Calculated properties

[HSE06] KIn2GaI4 (P2/m): calculated smallest direct gap = 1.946 eV
[RS-DDH] tetragonal Rb₄HfSe₄ (I4̄2m), +0.75% biaxial strain parallel to (001): calculated smallest direct gap = 4.365 eV
[evGW0@r2SCAN] trigonal Ca₃Mg₂Cu₂P₄ (P3̄m1): calculated smallest direct gap = 1.905 eV, median energy of the optical transitions = 4.379 eV
[HSE06+D3(BJ)] SrBi2O4 (C2/m): calculated smallest direct gap = 3.808 eV
[HISS] C3H5As3O8 (Cmc21): calculated smallest direct gap = 4.081 eV
[HSE06] cubic Ag₄TeO₄S (P2₁3): calculated smallest direct gap = 1.899 eV
[HSE06] ScAgHfS4 (Imma), -3% uniaxial strain along [010], other dimensions held: calculated smallest direct gap = 1.609 eV, energy relative to the unstrained cell = 7.225 meV/atom, uniaxial stress, positive in tension = -3.427 GPa
[PBEsol] orthorhombic SrCaLa₄O₈ (Amm2): calculated smallest direct gap = 2.648 eV
[r2SCAN0] Rb2TiClBr5 (I4mm): calculated smallest direct gap = 3.732 eV, median energy of the optical transitions = 10.14 eV
[M06-SX] monoclinic Ag₂BiPO₆ (C2/m): calculated smallest direct gap = 2.203 eV
[vdW-DF3-opt1] triclinic C₄H₅NO₄Se (P1̄): calculated smallest direct gap = 2.545 eV
[DD-r2SCANH] AgBC4N4 (P-43m), -0.8% uniaxial strain along [001]: calculated smallest direct gap = 8.609 eV
[DD-RSH-CAM] cubic Li₃TaO₄ (lithium orthotantalate) (I4̄3m): calculated smallest direct gap = 7.912 eV; vs expt.: Li3TaO4 (alloy, Fm-3m): smallest direct gap = 4.95 eV (diffuse reflectance)
[DSH] Sc6WO12 (R-3), +2.4% biaxial strain in the (0001) plane: calculated smallest direct gap = 5.519 eV
[r2SCAN+D3(BJ)] PtS2Cl6 (P-1), at 4 GPa: calculated smallest direct gap = 1.991 eV
[LDA] tetragonal MgC₂ (magnesium acetylide) (P4₂/mnm), +3% biaxial strain parallel to (100), zero out-of-plane strain: calculated smallest direct gap = 3.026 eV
[optB88-vdW] trigonal PoBiBr (P3m1), +1% strain applied along the [112̄0] axis: calculated smallest direct gap = 0.655 eV
[DD-RSH-CAM] triclinic C₁₀H₆N₂O₄ (P1̄), at a pressure of 3 GPa: calculated smallest direct gap = 3.662 eV
[DD-r2SCANH] CsRbNaAs (P63mc), at 4 GPa: calculated smallest direct gap = 1.657 eV
[HSE06] tetragonal BeCu₂F₄ (I4̄2m): calculated smallest direct gap = 2.171 eV, median energy of the optical transitions = 10.53 eV
[HSE06@PBE] rhombohedral CsLaS₂ (R3̄m), -0.8% biaxial strain parallel to (112̄0): calculated smallest direct gap = 3.561 eV
[HSE06+D3] BiNS2F6 (Cmmm), +2.25% shear strain between [100] and [010]: calculated smallest direct gap = 3.055 eV, energy relative to the unstrained cell = 0.171 meV/atom, shear stress = 0.042 GPa
[TASK] SrSbAsO6 (P312), +4.5% shear strain between [1-100] and [0001]: calculated smallest direct gap = 5.011 eV
[HSE06] Sr4MgS5 (I4/mmm): calculated smallest direct gap = 3.252 eV
[SOGGA11-X] InAl4AsPSb3 (Cm): calculated smallest direct gap = 3.132 eV
[HSE06+D3(BJ)] orthorhombic CH₃Cl₃Sn (Pnma), at a pressure of 2 GPa: calculated smallest direct gap = 4.995 eV
[HSE12s] monoclinic HfSn₂Se₆ (C2/m): calculated smallest direct gap = 1.361 eV
[HSE03] cubic NaSrHgBi (F4̄3m), -4.5% biaxial strain parallel to (001): calculated smallest direct gap = 0.386 eV, hole mass (harmonic mean over directions) = 0.140 m_e
[HSE06] Pb4Mg2Se5Te (P-3m1): calculated smallest direct gap = 0.892 eV, hole mass (harmonic mean over directions) = 0.165 m_e, shear modulus (Hill average) = 29.01 GPa, Young's modulus (Hill average) = 73.59 GPa, elastic constant C11 = 85.45 GPa, elastic constant C12 = 33.25 GPa
[HSE06+D3(BJ)] CS2 (Pbcn): calculated smallest direct gap = 3.861 eV
[QSGW] tetragonal TiSiO₄ (titanium orthosilicate) (I4₁/a), +3% strain applied along the [110] axis: calculated smallest direct gap = 5.109 eV
[HSE06] SnSi3Se8 (C2): calculated smallest direct gap = 2.678 eV